Calculations on Ca2CuO3 (Immm) with HSEsol yield an a-axis length of 3.216 angstrom, a unit cell dimension b of 3.738 angstrom and a unit cell dimension c of 12.078 angstrom. Experimentally, it has a = 3.259, b = 3.779, c = 12.239 Å (diffraction, on the paper's own axes).

Calculations on Ni2ZrAl (Fm-3m) with optB86b-vdW yield an a-axis length of 6.092 angstrom. Measurements on it find a = 6.123 Å (Cu2MnAl type).